Computed values

- Fe2CoNiB2 (#28): PBEsol lattice constant a 4.190 Å, lattice constant b 4.944 Å, lattice constant c 4.942 Å, density 8.141 g/cm³, mean distance to the nearest neighbour 2.108 Å, shortest distance from Ni to its first shell of neighbours 2.129 Å
- boron nitride (#42), uniaxially strained by -1% along [001]: GFN1-xTB (tight binding) volume 9.2 Å³ per atom; vs experimental value: unstrained BN (F-43m): volume = 5.91 Å³/atom (diffraction)
- Sc4InN5 (Immm), -1.5% biaxial strain in the (001) plane: r²SCAN lattice constant a 3.170 Å, lattice constant b 4.475 Å, lattice constant c 16.16 Å, density 5.283 g/cm³, mean distance to the nearest neighbour 2.227 Å, shortest distance from N to its first shell of neighbours 2.210 Å
- NiCo5Pd2 (P3m1), +1.5% biaxial strain in the (0001) plane: LDA density of states within about 0.2 eV of the Fermi level 1.037 states/eV per atom, spin polarisation near the Fermi level -51.59 %, largest spin moment on one atom 1.694 μB, energy relative to the unstrained cell 7.282 meV/atom, mean in-plane stress, positive in tension 6.731 GPa